Computed values

| formula | space group | system | method | remark | result | experiment |
|---|---|---|---|---|---|---|
| lithium fluoride | P6$_3$/mmc | - | r²SCAN | - | lowest optical phonon frequency at Γ (imaginary shown as negative) 248.0 cm^-1; mean high-frequency relative permittivity 1.862; isotropically averaged refractive index n(λ → ∞) 1.365; extraordinary minus ordinary refractive index 0.004 | LiF (Fm-3m): electronic permittivity = 1.9 (from n squared), refractive index = 1.39 (at 580 nm) |
| BaYCuSe$_3$ | Cmcm | under biaxial strain of -2% in the (001) plane | DD-r²SCANH+SOC | - | calculated smallest valence-to-conduction band gap at the same k-point 2.260 eV | - |
| Sc$_3$Ru$_2$Ga | P4/mmm | - | r²SCAN | - | density of states within about 0.2 eV of the Fermi energy 0.465 states/eV per atom; direction-averaged Drude plasma frequency 5.260 eV; in-plane Drude plasma frequency 5.778 eV; intraband plasma frequency ω$_p$ (E ∥ c) 4.028 eV; ρ$_{0λ}$ averaged over transport directions 11.19 10⁻¹⁶ Ω m²; ab-plane ρ × λ 9.412 10⁻¹⁶ Ω m² | - |
| BaSrZn | F$\bar{4}$3m | - | r²SCAN | - | bulk resistivity at room temperature 131.9 uOhm cm | - |
| Ca$_2$Co$_2$BSi | Immm | under biaxial strain of -2% in the (100) plane | PET-OMAD-S (machine-learned potential) | - | total energy per atom referenced to zero strain 5.717 meV per atom; avg. in-plane stress (+ = tension) -2.735 GPa | - |
| NaAuBaSe$_2$ | P2/c | - | r²SCAN | - | mean high-frequency relative permittivity 5.077; isotropically averaged refractive index n(λ → ∞) 2.253 | - |
| ordered WTiGe$_{0.5}$Si$_{3.5}$ | P4mm | - | r²SCAN | - | theoretical density 7.298 g cm⁻³; average nearest-neighbour interatomic distance 2.628 angstrom; unit-cell edge length a 3.211 angstrom; cell length c 16.17 angstrom; average nearest-neighbor distance at the 10-coordinate Ti site 2.665 angstrom | - |
| LiLuSiCO$_6$ | R3 | - | SevenNet-0 (machine-learned potential) | - | volume 12.2 Å^3/atom | - |
| Rb$_2$Ca$_2$SbBi | P4mm | uniaxially strained by +3% along [100], zero transverse strain | HISS+SOC | - | calculated electronic band gap 1.47 eV | - |
| Ba3Sr3P3ICl2 | Cm | - | PET-OMat-S (machine-learned potential) | - | volume 35.2 Å^3/atom | - |
| MoW$_2$Co | Ama2 | - | EAM (force field) | - | transverse wave speed c$_T$ in a polycrystalline solid 2.806 km s⁻¹; Θ$_D$ (elastic) 375.1 K | - |
| VNbO$_4$ | Cmm2 | - | r²SCAN | - | unit-cell edge length a 6.547 angstrom; b 6.688 angstrom; cell length c 3.028 angstrom; theoretical density 5.207 g cm⁻³; average nearest-neighbour interatomic distance 1.938 angstrom; average distance from V to its 6 nearest neighbors 2.008 angstrom | - |
| ScAuAg$_2$ | P4mm | - | SevenNet-0 (machine-learned potential) | - | G$_{Hill}$ 19.32 GPa; VRH Young's modulus 54.15 GPa; elastic tensor component C$_{11}$ 116.8 GPa; elastic tensor component C$_{12}$ 90.55 GPa; elastic tensor component C$_{13}$ 86.29 GPa; elastic tensor component C$_{33}$ 89.18 GPa | - |
| ordered Mg$_{0.5}$Cd$_{0.25}$Zn$_{0.25}$Te | P$\bar{4}$2m | - | r²SCAN+D3(BJ)-ATM | - | volume 32.3 Å^3/atom | - |
| scheelite strontium tungsten oxide | - | - | r²SCAN | without LO-TO splitting | highest-frequency Γ mode without LO–TO splitting 933 cm^-1 | highest zone-centre phonon = 921 cm⁻¹ (room-temperature Raman scattering) |
| platinous sulfide | P4$_2$/mmc | - | GGA-PBEsol | - | bulk modulus K 149 GPa | - |
| Al$_3$PSb$_2$ | P3m1 | +1.6% [0001] uniaxial strain | HSE | - | calculated smallest valence-to-conduction band gap at the same k-point 0.893 eV | - |
| ZnAl2Se4 | I-42m | -2% biaxial strain in the (110) plane | PBEsol+U | - | volume 22.6 Å^3/atom | unstrained ZnAl2Se4 (I-4): volume = 23.58 Å³/atom (diffraction) |
| AuPd | I4$_1$/amd | - | GGA-PBEsol | - | volume 15.7 Å^3/atom | - |
| ZrTiAu | I4mm | with the lattice vectors of ZrTiPd | MS2 | - | density of states within about 0.2 eV of the Fermi energy 0.505 states/eV per atom; mean Fermi velocity ⟨v$_F$⟩ 3.615 10⁵ m/s | - |
| Sb$_2$SnSe$_5$ | P1 | under biaxial strain of -2.4% in the (001) plane | rev-vdW-DF2 | - | calculated electronic band gap 1.16 eV | - |
| RbY$_2$TlSe$_4$ | P$\bar{6}$m2 | - | GGA-PBEsol | - | elastic tensor component C$_{13}$ 26.06 GPa; elastic tensor component C$_{33}$ 74.89 GPa; elastic tensor component C$_{44}$ 24.75 GPa; Voigt-Reuss-Hill Poisson ratio ν$_{VRH}$ 0.259; polycrystalline P-wave velocity 3.596 km s⁻¹; transverse wave speed c$_T$ in a polycrystalline solid 2.050 km s⁻¹ | - |
| ordered ZrAgGa$_{0.5}$Al$_{0.5}$ | P$\bar{6}$m2 | - | GGA-PBEsol | - | lowest optical phonon frequency at Γ (imaginary shown as negative) 47.78 cm^-1 | - |
| Mg$_2$Sn$_3$PbAs$_4$ | Pm | - | GGA-PBEsol | - | average distance from Sn to its 3 nearest neighbors 2.758 angstrom; average distance from Pb to its 3 nearest neighbors 2.848 angstrom | - |
| rubidium bisulfide | Cmcm | under biaxial strain of -2% in the (001) plane | BEEF-vdW | - | volume 27.2 Å^3/atom | - |
| L12 Pt$_3$Ag | - | -0.8% [001] uniaxial strain | WC | doubtful | density of states within about 0.2 eV of the Fermi energy 0.940 states/eV per atom | - |
| TaNb3Se8 | R-3m | - | HSEsol | doubtful: it includes the strain energy of another functional's geometry | TaSe$_2$–NbSe$_2$ mixing energy (R$\bar{3}$m endmembers as reference) -1.019 meV per atom | - |
| Be$_6$S$_5$O | P31m | under biaxial strain of -0.8% in the (0001) plane | GGA-PBEsol | - | volume 12.6 Å^3/atom | - |
| Ta$_4$FeCo | I422 | - | HSE | - | elastic tensor component C$_{33}$ 399.2 GPa; elastic tensor component C$_{44}$ 60.93 GPa; Voigt-Reuss-Hill Poisson ratio ν$_{VRH}$ 0.402; polycrystalline P-wave velocity 4.469 km s⁻¹; transverse wave speed c$_T$ in a polycrystalline solid 1.812 km s⁻¹; Θ$_D$ (elastic) 246.0 K | - |
| LiCa$_2$AsO | P4/mmm | - | PBEsol+D3 | - | lowest optical phonon frequency at Γ (imaginary shown as negative) 113.8 cm^-1 | - |
| ordered In$_{0.5}$Ga$_{0.25}$Al$_{0.25}$As$_{0.75}$P$_{0.25}$ | Cm | biaxially strained by +2% in the (001) plane, cell otherwise fixed | HSE | - | lowest optical phonon frequency at Γ (imaginary shown as negative) 58.23 cm^-1 | - |
| ordered ZnS$_{0.6}$Se$_{0.2}$Te$_{0.2}$ | Imm2 | - | r²SCAN | - | electron effective mass m* 0.17 mₑ | - |